Computed values

Crystal & Symmetry & Case & Theory & Remark & Result & experiment \\
\hline
Ru6Zn5P & Immm & - & SG4 & - & N(E) within ~0.4 eV of E$_{F}$ 1.047 states/eV per atom & - \\
AgAs$_{2}$In$_{3}$Te$_{2}$ & P$\bar{4}$m2 & shear strain of +2.25% between the [001] and [100] directions & DFT-r2SCAN & - & energy relative to the unstrained structure 1.104 meV atom⁻¹; shear stress component 0.521 GPa & - \\
Ag$_{3}$AuBa$_{2}$Ge$_{4}$ & P$\bar{4}$m2 & at a pressure of 6 GPa & DFT-r2SCAN & - & N(E) within ~0.2 eV of E$_{F}$ 0.434 states/eV per atom & - \\
Ir4CuPt3 & Fmm2 & - & DFT-r2SCAN & - & N(E) within ~0.2 eV of E$_{F}$ 1.215 states/eV per atom & - \\
rock-salt CTa & - & (001) in-plane biaxial strain of +0.8% & MACE-MPA-0 (machine-learned potential) & - & energy relative to the unstrained structure 3.602 meV atom⁻¹; mean in-plane stress (negative in compression) 6.350 GPa & - \\
Ba$_{2}$Co$_{3}$O$_{5}$ & Immm & - & OFR2 & - & magnetization M 0.72 μ_B/atom & - \\
SrCu2Se4 & I41/a & +2.4% biaxial strain in the (001) plane & DFT-r2SCAN & - & a 7.913 Å; length of lattice vector c 11.20 Å; mass per unit volume 5.026 g/cm³; mean NN distance 2.468 Å; shortest bond length from Se to its first coordination sphere 2.348 Å; maximum first-shell bond length around selenium 2.435 Å & - \\
S & C2/c & - & HSE06+D3 & - & V/N 28.0 Å³/atom & S (Fddd): volume 26.15 Å³/atom (293 K, diffraction) \\
Co$_{6}$Fe$_{5}$Ga & Cmmm & shear strain of +2.25% between the [001] and [010] directions & PET-OMat-S (machine-learned potential) & - & energy relative to the unstrained structure 2.374 meV atom⁻¹; shear stress component 2.917 GPa & - \\
Al4GaN5 & I-4m2 & - & OFR2 & - & m$_{e}$* 0.38 m₀ & - \\
AlB2-type B$_{2}$Zr & - & -3% strain applied along the [1$\bar{1}$00] axis & DFT-HSE06 & - & V/N 9.9 Å³/atom & unstrained B2Zr (P6/mmm): volume 10.18 Å³/atom (diffraction) \\
BiCl$_{6}$Ga & R$\bar{3}$ & - & DFT-r2SCAN & doubtful & direction-averaged hole mass m$_{h}$ (harmonic mean) 1.539 m₀ & - \\